SrAsH (space group R3m, No. 160) | PBEsol+D3 | formation energy per atom: -0.89 eV/atom
Cu2HgSiSTe2Se (space group Cm) | PET-OMat-S (machine-learned potential) | bulk elastic modulus: 48 GPa
Al5N2P2As (space group R3m) | r²SCAN+SOC | formation energy per atom: -0.69 eV/atom
CaF2-type NiSi<sub>2</sub>, +3% uniaxial strain along [110] | LDA | DOS within ~0.2 eV of E<sub>F</sub>: 0.295 states/eV per atom | mean Fermi speed: 6.684 10⁵ m/s
Cd<sub>2</sub>Mg<sub>2</sub>Ca (space group I4/mmm, No. 139), on the lattice of CaMg2Zn2 | r2SCAN (remark: without LO-TO splitting) | highest phonon wavenumber at q = 0 (without LO–TO splitting): 297 cm-1
Zn<sub>3</sub>MgS<sub>3</sub>Te (space group P3m1, No. 156) | HISS+SOC | computed direct gap E<sub>g</sub>,dir: 1.065 eV
AlGa2Ge (space group P4/mmm) | PBEsol+D3(BJ) | DOS within ~0.2 eV of E<sub>F</sub>: 0.369 states/eV per atom
PtRu (space group Pmma, No. 51) | optB88-vdW | computed energy gap: 0.00 eV
InHgPS (space group R3m, No. 160) | TM (remark: doubtful: the gap is so narrow that the bands may be inverted) | hole effective mass (harmonic mean over directions): 0.129 mₑ
ZnNiAuLa (space group R3m, No. 160) | TM | DOS within ~0.2 eV of E<sub>F</sub>: 0.581 states/eV per atom | mean Fermi speed: 4.681 10⁵ m/s
SnHg<sub>2</sub>GeP<sub>4</sub> (space group I-4, No. 82) | N12 | lowest q = 0 optical phonon frequency ν<sub>opt</sub> (minus sign if imaginary): 41.94 cm-1
zincblende BeO, at 2 GPa | WC | volume: 6.8 Å³ per atom; vs expt.: BeO (P63mc) at ambient pressure: volume = 6.90 Å³/atom (diffraction)
Heusler Co<sub>2</sub>MnGe, -0.8% uniaxial strain along [111] | WC | magnetic moment: 1.25 μB per atom; vs expt.: unstrained Co2MnGe (L21 Heusler, Fm-3m): saturation moment per atom = 1.246 μB (5 K, SQUID magnetometry)
CuSiAsSe (space group R3m, No. 160) | TPSS (remark: doubtful: it includes the strain energy of another functional's geometry) | formation energy per atom: -0.11 eV/atom
InAg<sub>2</sub>Ta (space group P2/m, No. 10) | HSE06 | volume: 18.7 Å³ per atom
ordered In<sub>0.8</sub>Al<sub>0.2</sub>P (space group Imm2, No. 44) | PBEsol (remark: without LO-TO splitting) | highest phonon wavenumber at q = 0 (without LO–TO splitting): 413 cm-1
Hf4ZnGa (space group I422) | PET-MAD-S 1.6 (machine-learned potential) | volume: 19.4 Å³ per atom
WV (space group P2<sub>1</sub>/m, No. 11) | PBEsol | volume: 14.3 Å³ per atom
Zr3TiTa4Si4 (space group Amm2) | r2SCAN | density: 9.011 g/cm³ | mean NN distance: 2.730 Å | lattice parameter a: 5.407 Å | unit-cell edge length b: 5.407 Å | lattice parameter c: 14.60 Å | mean Zr–neighbor distance (5 nearest neighbors): 2.774 Å
IrCr<sub>2</sub> (space group Fd-3m, No. 227) | optPBE-vdW | volume: 12.5 Å³ per atom
NiPt<sub>3</sub>Mo<sub>2</sub> (space group P-6m2, No. 187) | HSEsol | stiffness matrix element C44: 95.76 GPa | Poisson's ratio (Voigt–Reuss–Hill average): 0.427 | longitudinal acoustic velocity (polycrystalline average): 4.614 km s⁻¹ | polycrystalline transverse sound velocity: 1.649 km s⁻¹ | Debye temperature from elastic constants: 230.8 K
Cd<sub>2</sub>BaRb<sub>2</sub>O<sub>4</sub> (space group C2/m, No. 12) | MACE-MPA-0+D3(BJ) (machine-learned potential) | lowest q = 0 optical phonon frequency ν<sub>opt</sub> (minus sign if imaginary): 56.84 cm-1
IrLu (space group P6<sub>3</sub>/mmc, No. 194), -2.4% uniaxial strain along [0001] | r2SCAN | average Poisson strain: 1.289 %
Rh<sub>2</sub>Ta (space group P-1, No. 2) | HSE06 | computed energy gap: 0.00 eV